DFT results

crystal  symmetry  system  method  remark  result  experiment
Ca4CoSe5  R-3m  -  DFT-PBEsol  -  electronic DOS in a window of about ±0.2 eV centered on the Fermi energy 0.341 states/eV per atom; spin polarization near EF 90.39 %; maximum local spin moment 0.891 μB  -
TaWCo3Cu  R3m  -  PBEsol+DMFT  -  largest instantaneous d-shell moment m_inst 1.536 μB  -
Ta3W3Cr2  Immm  -  DFT-r2SCAN  -  crystal density 15.96 g cm⁻³; mean NN distance 2.613 Å; length of lattice vector a 3.161 Å; lattice parameter b 4.514 Å; lattice constant c 17.48 Å; avg. NN distance at the Cr site (8 neighbors) 2.670 Å  -
Hf2SiPTe2  P-4m2  -  rVV10  -  formation energy per atom -0.70 eV atom⁻¹  -
Ca2CdO3  C2/c  -  DFT-PBEsol  -  electron band mass 0.31 m_e  -
MgSb4O8  P-1  -  DFT (LDA)  doubtful  electron band mass 1.11 m_e  -
MnFePd2Ni4  P4/mmm  -  DFT-PBEsol  -  volume 11.9 Å³ per atom  -
MgWMn2B4  Pmmm  -  DFT-r2SCAN  doubtful  Poisson's ratio from the Hill-averaged bulk and shear moduli 0.211; vL (polycrystal) 7.077 km s⁻¹  -
gallium(II) sulfide (GaS)  R-3m  -2% isotropic strain within the (10-10) plane  HSE06+D3  -  calculated band gap 2.39 eV  GaS (3-layer polytype, R-3m): band gap 2.55 eV (film, room-temperature photoluminescence)
Ca2ScBiO6  R-3  -  DFT-PBEsol  doubtful  electron band mass 0.82 m_e  -
Hf4CO  I41md  -  DFT-r2SCAN  -  volume 15.7 Å³ per atom  -
InAl3PAs3  Pmm2  -2.4% uniaxial strain along [001]  DFT-HSE06  -  calculated minimum direct band gap 1.960 eV; strain-induced change in total energy 3.072 meV atom⁻¹; uniaxial stress (tension positive) -1.691 GPa  -
vacancy-ordered double perovskite rubidium hexachlorotellurate  Fm-3m  -  DFT-r2SCAN  -  calculated minimum direct band gap 3.002 eV  -
Ru3PtNiAl5  P4mm  strained +3% in shear between [001] and [100]  DFT-r2SCAN  -  calculated band gap 0.00 eV  -
wurtzite zinc telluride  -  ε_[11-20] = -1%, uniaxial  DFT (LDA)  -  electron band mass 0.08 m_e  unstrained ZnTe (F-43m): electron mass 0.13 m_e
BaYSe2F  P4/mmm  -  DFT-HSE06  -  calculated minimum direct band gap 2.695 eV; GH 33.23 GPa; Young's modulus E in the Hill approximation 83.88 GPa; C11 123.4 GPa; C12 31.31 GPa; C13 16.75 GPa  -
Ag2Li2TiS4  Cm  -  DFT-r2SCAN  -  mh* (harmonic average over directions) 2.369 m_e  -
VTaCS2  P3m1  -  PBEsol+DMFT  -  maximum long-time d-shell magnetic moment in the paramagnetic phase 0.089 μB; largest instantaneous d-shell moment m_inst 1.764 μB; quasiparticle mass enhancement 1.119  -
NaV2S2O  P4/mmm  -  PBEsol+DMFT  -  maximum long-time d-shell magnetic moment in the paramagnetic phase 2.062 μB; largest instantaneous d-shell moment m_inst 2.447 μB  -
PtSi2  Pnnm  on the lattice of PtGe2  LDA+SOC  -  calculated band gap 0.00 eV  -
Na2AgCl  Cmcm  -  DFT (LDA)  doubtful: it relaxed to a cell whose proportions differ from the given one's by over 8%  volume 22.1 Å³ per atom  -
L12 Fe3Pt  -  under uniaxial strain of +4.5% in the [110] direction, other dimensions fixed  DFT-r2SCAN  -  magnetic moment per atom 2.36 μ_B/atom  unstrained Fe3Pt (Cu3Au type, Pm-3m): saturation moment per atom 2.24 μB (0 K, ordered state)
Pb2Zn3S2Se3  Imm2  in the Cd2Zn3S2Se3 lattice  DFT-PBEsol  -  mean NN distance 2.434 Å; avg. NN distance at the Pb site (4 neighbors) 2.751 Å  -
HgTcF6  C2/m  -  rev-vdW-DF2  -  formation energy per atom -1.80 eV atom⁻¹  -
Fe3AlSiGe  P4/mmm  -  DFT-r2SCAN  -  length of lattice vector a 3.967 Å; lattice constant c 8.392 Å; crystal density 7.425 g cm⁻³; mean NN distance 2.397 Å  -
TaCo4Al5  P4/mmm  -0.5% biaxial strain in the (001) plane  HISS  -  volume 11.9 Å³ per atom  -
hexagonal La2O3  P-3m1  -1% uniaxial strain along [11-20]  BLYP  doubtful  electron band mass 1.44 m_e  -
Mn2Fe3Pt3  R-3m  -  DFT-PBEsol  not the ground state  formation energy per atom 0.05 eV atom⁻¹  -
NaCrSe2  R-3m  -  DFT-r2SCAN  -  volume 20.7 Å³ per atom  volume 20.34 Å³/atom (4 K, diffraction)
epsilon-niobium nitride  -  pressure: 1.5 GPa, input structure: P63/mmc  DFT-r2SCAN  -  length of lattice vector a 2.976 Å; lattice constant c 11.23 Å; crystal density 8.244 g cm⁻³; mean NN distance 2.210 Å; shortest Nb–X distance (X any atom) 2.201 Å  NbN (B_i, P63/mmc) at ambient pressure: a = 2.959, c = 11.271 Å; NbN (fcc, Fm-3m) at ambient pressure: density 8.4 g/cm³ (298 K)
C5H8F4N2O  C2/c  ε_biax = +1.5% in the (001) plane, all other strains zero  r²SCAN+D3(BJ)  -  mean NN distance 1.228 Å; minimum first-shell distance around N 1.409 Å; longest N bond length in the first coordination shell 1.465 Å  -
ScRuC2  P4/nmm  in the ScFeC2 lattice  PET-OMat-S (machine-learned potential)  -  C44 62.08 GPa; Poisson's ratio from the Hill-averaged bulk and shear moduli 0.365; vL (polycrystal) 8.550 km s⁻¹; S-wave velocity of the polycrystalline material 3.939 km s⁻¹; θD from the mean sound velocity 609.4 K  -